Computed values

When LaYMn2Co2P4 in C222 is calculated with rev-vdW-DF2, the density of states within about 0.2 eV of the Fermi level is 0.553 states/eV per atom.
When Ba2AgAs (barium silver arsenide) in Fm-3m, cubic is calculated with hybrid DFT (HSE06), the computed smallest direct gap is 0.865 eV and the hole mass (harmonic mean over directions) is 0.257 m_e.
When Ag2Pb2S3 (silver lead sulfide) in C2/m, monoclinic (at the lattice parameters of Na2Pb2S3) is calculated with LC-ωPBE, the lowest optical phonon at the zone centre (negative if imaginary) is -65.05 cm⁻¹.
We ran DFT (LDA) on the Ca-Cu-Sn compound CaCu2Sn in R-3m, rhombohedral (at the lattice parameters of CaPd2Sn) and found that its density of states within about 0.2 eV of the Fermi level is 0.243 states/eV per atom.
We ran DFT (r2SCAN) on Cu2ZnSiS2Se2 in Fmm2, orthorhombic (-2% isotropic strain within the (001) plane) and found that its lowest optical phonon at the zone centre (negative if imaginary) is 72.29 cm⁻¹.
We ran DFT-PBEsol on ordered Ta0.5Nb0.5Co3 in P4/mmm, tetragonal (remark: without LO-TO splitting) and found that its highest zone-center phonon is 268 cm⁻¹.
We ran DFT (r2SCAN) on LaGa2Ge2 (lanthanum gallium germanide) in P-3m1, trigonal and found that its volume is 22.8 Å³ per atom.
When fluorite cadmium fluoride in Fm-3m, cubic is calculated with rev-vdW-DF2, the volume is 13.4 Å³ per atom. Experimentally, CdF2 (Fm-3m) has a volume of 13.03 Å³/atom (diffraction).
We ran WC on In2SbTe in P4/mmm, tetragonal (remark: without LO-TO splitting) and found that its highest zone-center phonon is 135 cm⁻¹.
We ran PET-MAD-S 1.6+D3(BJ) (machine-learned potential) on CaBiS2Br in C2/m, monoclinic and found that its shear modulus (Hill average) is 19.44 GPa, its Young's modulus (Hill average) is 48.84 GPa, its Poisson's ratio (Hill average) is 0.256, its longitudinal speed of sound in a polycrystal is 3.498 km/s, its transverse speed of sound in a polycrystal is 2.003 km/s and its elastic Debye temperature is 221.0 K.
When the Nb-W-Mo compound NbWMo2 in P4/mmm, tetragonal is calculated with DFT-PBEsol, the bulk modulus is 268 GPa.
We ran DFT (r2SCAN) on the Ca-Pd-Cu-Ga compound CaPdCuGa2 in I-4m2, tetragonal and found that its lattice constant a is 4.314 Å, its lattice constant c is 9.891 Å, its density is 6.306 g/cm³ and its mean distance to the nearest neighbour is 2.631 Å.
We ran optB88-vdW on tungsten digermanide in I4/mmm, tetragonal (uniaxial strain ∥ [110]: +1%) (remark: without LO-TO splitting) and found that its highest zone-center phonon is 250 cm⁻¹.
We ran DFT-PBEsol on YInGe2O7 in C2 (-1% biaxial strain in the (001) plane) and found that its lowest optical phonon at the zone centre (negative if imaginary) is 63.02 cm⁻¹, its mean electronic relative permittivity is 3.760 and its long-wavelength refractive index (mean over directions) is 1.939.
When InAl5As4P2 in P3m1, trigonal is calculated with hybrid DFT (HSE06), the computed smallest direct gap is 2.426 eV and the hole mass (harmonic mean over directions) is 0.331 m_e.
When RbLiHgF6 (rubidium lithium mercury fluoride) in P312, trigonal (at the lattice parameters of KLiHgF6) is calculated with DFT (r2SCAN), the lowest optical phonon at the zone centre (negative if imaginary) is -151.2 cm⁻¹.